DFT results

With r²SCAN+rVV10, we obtain for ordered Cs0.5Li0.5SrI3 (R3) a V/N of 45.0 Å³/atom.

With r²SCAN+rVV10, we obtain for Rb2TcI4Br2 (I4/mmm) a V/N of 36.9 Å³/atom.

Calculations on Rb4AuO4 (I4/m) with r²SCAN yield a V/N of 21.1 Å³/atom.

With r²SCAN+rVV10, we obtain for BaPd2Te4 (P21/m) a V/N of 30.9 Å³/atom.

With r²SCAN+rVV10, we obtain for Cs3KAu6S5 (P31m) a V/N of 30.6 Å³/atom.

With r²SCAN, we obtain for KCu4MgV3O13 (P21/m) a V/N of 12.0 Å³/atom. In the lab, KCu4MgV3O13 (P21/m) shows a volume of 12.12 Å³/atom (diffraction).

Calculations on Cs3CuF7 (P4/mbm) with r²SCAN yield a V/N of 19.4 Å³/atom.

With r²SCAN+rVV10, we obtain for K3Y2ScSe6 (C2/m) a V/N of 27.6 Å³/atom.

With r²SCAN, we obtain for ScMgHfZr3 (P21/m) a V/N of 23.5 Å³/atom.

With r²SCAN, we obtain for PbYbF6 (C2/m) a V/N of 19.6 Å³/atom.

With r²SCAN+U, we obtain for Ca2CoPdO5 (Cmc21) a V/N of 11.6 Å³/atom.

With r²SCAN, we obtain for NiPd5 (R32) a V/N of 14.5 Å³/atom.

Calculations on Ra2La4CuPtO10 (Cmmm) with r²SCAN+U yield a V/N of 15.8 Å³/atom.

Calculations on WMn2B (Cmcm) with r²SCAN yield a V/N of 10.8 Å³/atom.

With r²SCAN, we obtain for Nb14WRh (Cmmm) a V/N of 17.5 Å³/atom.

With r²SCAN, we obtain for Ag2ScF6 (Pnnm) a V/N of 16.2 Å³/atom.

Calculations on Pb2ZnNpS5 (Cmc21) with r²SCAN yield a V/N of 24.3 Å³/atom.

With r²SCAN, we obtain for Y4Rh3Si (Pmm2) a V/N of 21.5 Å³/atom.

Calculations on RuSiON5H12F7 (Pc) with r²SCAN+rVV10 yield a V/N of 8.7 Å³/atom. Measurements on it find a volume of 8.91 Å³/atom (100 K, diffraction).

With r²SCAN+rVV10, we obtain for C2H12Cl6N6Sn (C2/c) a V/N of 13.3 Å³/atom. Experimentally, it has a volume of 14.21 Å³/atom (298 K, diffraction).

Calculations on Ni6InSi (P4/mmm) with r²SCAN yield a V/N of 11.5 Å³/atom.

With r²SCAN, we obtain for FeRh5Zn2B2 (P4/mbm) a V/N of 12.3 Å³/atom.

Calculations on MnAl2WO8 (Cmmm) with r²SCAN+U yield a V/N of 9.6 Å³/atom.

Calculations on MgFe2O5 (Cmcm) with r²SCAN+U yield a V/N of 11.0 Å³/atom.

With r²SCAN, we obtain for Ag2AuGeS4 (I-42m) a V/N of 22.2 Å³/atom.

Calculations on CoSnSb (F-43m) with r²SCAN yield a V/N of 19.7 Å³/atom.

Calculations on Sr2Ni2In3 (C2/m) with r²SCAN yield a V/N of 23.7 Å³/atom.

With r²SCAN, we obtain for YZrCu (Cmcm) a V/N of 21.8 Å³/atom.

Calculations on L12 HfRh3 with r²SCAN yield a V/N of 15.0 Å³/atom. As measured, it has a volume of 14.96 Å³/atom (diffraction).

Calculations on LuPdGa2 (Cmcm) with r²SCAN yield a V/N of 17.6 Å³/atom.

With r²SCAN, we obtain for Y3ScPd12 (P4/mmm) a V/N of 16.8 Å³/atom.

With r²SCAN, we obtain for Na2UZr2S6 (C2/m) a V/N of 23.0 Å³/atom.